Simulation summary

V$_{3}$WO$_{8}$ [Cmmm, orthorhombic] (lattice fixed to that of Nb$_{3}$WO$_{8}$) was studied in PBEsol, where its net magnetic moment equals 0.4 μB/atom.

Cu$_{2}$ZnHfS$_{4}$ [I$\bar{4}$, tetragonal] (+2% uniaxial strain parallel to [110]) was studied in PET-OMAD-S (machine-learned potential), where its energy relative to the unstrained cell equals 1.310 meV/atom and its uniaxial stress, positive in tension equals 1.157 GPa.

SnZnS2 [P-6m2] (on the lattice of PbZnS2) was studied in HSE06@PBE, where its theoretical smallest direct gap equals 1.249 eV.

Within HSE06@PBE, ZrSi$_{7}$C$_{8}$ [P3m1, trigonal] is found to have a theoretical band gap of 1.7 eV.

Within BLYP, ScLu$_{2}$AlO$_{6}$ [R3, rhombohedral] (remark: doubtful) is found to have a mean electron effective mass of 0.91 m_e.

MnCoB2 [Pmn21] was studied in PBEsol, where its formation energy equals -0.5 eV/atom.

MoAlGe [P3$_{2}$12, trigonal] (ε$_{biax}$ = +2.4% in the (0001) plane) was studied in LDA, where its density of states within about 0.2 eV of the Fermi level equals 0.584 states/eV per atom.

Ni$_{4}$Zn$_{3}$Si$_{3}$ [Pm, monoclinic] was studied in PBEsol, where its mean distance from the Zn site to its 11 nearest neighbours equals 2.612 Å.

2H-WSe$_{2}$ (ε$_{biax}$ = +1.5% in the (0001) plane) was studied in LDA, where its mean electron effective mass equals 0.50 m_e.

MgGeO3 [Cm] was studied in PBEsol, where its theoretical band gap equals 0.3 eV. In experiments on MgGeO3 (Pbca), the optical gap is 5.68 eV (polycrystal, 295 K, diffuse reflectance).

Within PBE, TiRhAl [P3m1, trigonal] (remark: doubtful: differences from other cells or methods may come from unequal k-meshes, smearings or other settings) is found to have an elastic constant C44 of 38.89 GPa, a Poisson's ratio (Hill average) of 0.352, a longitudinal speed of sound in a polycrystal of 5.512 km/s, a transverse speed of sound in a polycrystal of 2.637 km/s and an elastic Debye temperature of 354.7 K.

Within SevenNet-l3i5 (machine-learned potential), 2H-GaSb (+2.4% strain along [11$\bar{2}$0], no Poisson relaxation) is found to have a lowest optical phonon at the zone centre (negative if imaginary) of 43.37 cm⁻¹.

Within r2SCAN, Fe$_{3}$Sb [Pm$\bar{3}$m, cubic] is found to have a net magnetic moment of 2.0 μB/atom.

Within Stillinger-Weber (force field), Cd$_{4}$Hg$_{4}$S$_{7}$Se [Pm, monoclinic] (ε$_{biax}$ = -0.5% in the (001) plane) is found to have an energy relative to the unstrained cell of 0.469 meV/atom and a mean in-plane stress, positive in tension of -0.575 GPa.

Within PBEsol, TaGe$_{2}$ [P6$_{2}$22, hexagonal] (+3% uniaxial strain parallel to [0001]) is found to have a volume of 16 Å³/atom. As measured, unstrained TaGe2 (P6222) has a volume of 15.79 Å³/atom (diffraction).

Within PBE+U, NiCrF$_{5}$ [C2/c, monoclinic] is found to have a largest spin moment on one atom of 2.920 μB.